First-principles data

Crystal	Space group	Case	observed	Method	Remark	Result
Br$_{2}$ClRb$_{3}$	No. 164	on the lattice of Cs3ClBr2	-	rSCAN	-	theoretical minimum direct band gap 4.517 eV
Sc$_{2}$InAl$_{3}$N$_{6}$ (scandium indium aluminum nitride)	No. 164	+0.8% biaxial strain in the (0001) plane	-	hybrid DFT (HSE06)	-	theoretical minimum direct band gap 3.303 eV; elastic strain energy 2.163 meV atom⁻¹; average in-plane stress (tensile positive) 4.523 GPa
Al2SnSe	I-42d	-	-	GW (G0W0 from HSE06)	-	theoretical minimum direct band gap 1.918 eV
Au$_{2}$Cl$_{2}$CsF$_{4}$Rb	No. 8	-	-	hybrid DFT (HSE06)	-	theoretical minimum direct band gap 2.721 eV
InGaZnO$_{4}$ (indium gallium zinc oxide)	No. 160	-4.5% uniaxial strain along [11-20], other dimensions held	unstrained InGaZnO4 (R-3m): band gap 3.5 eV (single crystal)	LC-ωPBE	-	theoretical minimum direct band gap 8.609 eV; elastic strain energy 22.93 meV atom⁻¹; uniaxial tensile stress (negative in compression) -14.71 GPa
C$_{4}$HfSiTi$_{2}$	No. 156	-	-	HISS+SOC	-	theoretical minimum direct band gap 1.812 eV
h-BN	No. 194	+1.5% uniaxial strain along [1-100]	BN (hexagonal layered, P63/mmc): smallest direct gap 6.36 eV (film, 300 K, photocurrent excitation spectroscopy)	DFT (LDA)	-	theoretical minimum direct band gap 4.418 eV
InAl2BN4	P-42m	+2% biaxial strain in the (001) plane	-	HSE03	-	theoretical minimum direct band gap 2.847 eV
Ag$_{2}$TlGaO$_{4}$ (silver thallium gallium oxide)	No. 164	-	-	hybrid DFT (HSE06)	doubtful	theoretical minimum direct band gap 1.456 eV
Ga$_{4}$C$_{3}$ (gallium carbide)	No. 166	-0.8% biaxial strain in the (0001) plane	-	DFT (r2SCAN)	-	theoretical minimum direct band gap 1.531 eV
Cd2SnO4	Pbam	-2.4% biaxial strain in the (100) plane	-	DFT-PBEsol	-	theoretical minimum direct band gap 0.560 eV
TaNiGa	F-43m	+1% biaxial strain in the (001) plane	-	hybrid DFT (HSE06)	-	theoretical minimum direct band gap 0.377 eV; elastic strain energy 3.154 meV atom⁻¹; average in-plane stress (tensile positive) 3.240 GPa
Ga5P4As	Imm2	on the lattice of Al5P4As	GaP0.8As0.2 (alloy, F-43m): smallest direct gap 2.44 eV (polycrystal, 1e+17 carriers per cm³, 300 K, electroreflectance)	HSEsol	-	theoretical minimum direct band gap 2.186 eV
InPS$_{3}$Se	No. 1	-1.5% uniaxial strain along [001]	-	GW (G0W0 from HSE06)	-	theoretical minimum direct band gap 3.934 eV
AuCl$_{2}$Cs$_{4}$H	No. 10	-	-	hybrid DFT (HSE06)	-	theoretical minimum direct band gap 3.344 eV
AgZnInS$_{3}$ (silver zinc indium sulfide)	No. 8	-	-	GW (G0W0 from HSE06)	-	theoretical minimum direct band gap 1.868 eV
w-AsB	-	at 8 GPa	AsB (zinc blende, F-43m) at ambient pressure: smallest direct gap 4.12 eV (300 K, spectroscopic ellipsometry)	GFN1-xTB (tight binding)	-	theoretical minimum direct band gap 2.622 eV
Na2SiS3	Cmc21	-	-	SCAN0	-	theoretical minimum direct band gap 5.290 eV
Ca$_{2}$SSe	No. 123	+1.5% biaxial strain in the (001) plane	-	PBEsol+D3(BJ)	-	theoretical minimum direct band gap 2.159 eV
MgBr2	R-3m	-	MgBr2 (P-3m1): band gap 8.2 eV	DFT (LDA)	-	theoretical minimum direct band gap 4.140 eV
MgTe	F-43m	-2% biaxial strain in the (111) plane	unstrained MgTe (zincblende, F-43m): band gap 3.4 eV (direct, low temperature)	hybrid DFT (HSE06)	-	theoretical minimum direct band gap 3.264 eV
BrH$_{3}$Sn$_{2}$	No. 63	-	-	hybrid DFT (HSE06)	-	theoretical minimum direct band gap 1.593 eV
Bi$_{2}$KMg$_{4}$Sb	No. 123	+1.6% uniaxial strain along [001]	-	hybrid DFT (HSE06)	-	theoretical minimum direct band gap 1.326 eV; elastic strain energy 0.803 meV atom⁻¹; uniaxial tensile stress (negative in compression) 0.502 GPa
MgLu2SnO6	R-3	on the lattice of MgLa2SnO6	-	DD-RSH-CAM	-	theoretical minimum direct band gap 6.538 eV
SrGaAlTe$_{4}$ (strontium gallium aluminum telluride)	No. 125	-	-	DFT-PBEsol	-	theoretical minimum direct band gap 0.541 eV
Al$_{3}$B$_{2}$GaP$_{6}$	No. 156	on the lattice of GaAl3B2As6	-	DFT (LDA)	-	theoretical minimum direct band gap 0.719 eV
MgCd3S2Se2	R3m	at 6 GPa	-	r²SCAN+D3(BJ)-ATM	-	theoretical minimum direct band gap 1.508 eV
Al$_{6}$As$_{5}$P	No. 115	at 2 GPa	-	evGW0@r²SCAN	-	theoretical minimum direct band gap 2.042 eV
BMg$_{3}$N$_{3}$	No. 123	-	-	PBE0	-	theoretical minimum direct band gap 2.204 eV
Zn$_{3}$In$_{2}$O$_{6}$ (zinc indium oxide)	No. 160	-1.5% biaxial strain in the (0001) plane	unstrained Zn3In2O6 (lamellar, wurtzite-type ZnO slabs interspersed with InO3 lamella, R-3m): band gap 2.6 eV	mBJ	-	theoretical minimum direct band gap 2.244 eV
Ti-Au-Ga compound TiAuGa	No. 216	-3.6% biaxial strain in the (001) plane	-	TPSSh	-	theoretical minimum direct band gap 0.981 eV
KCaBr$_{3}$ (potassium calcium bromide)	No. 63	-0.75% biaxial strain in the (001) plane	-	DFT (r2SCAN)	-	theoretical minimum direct band gap 5.204 eV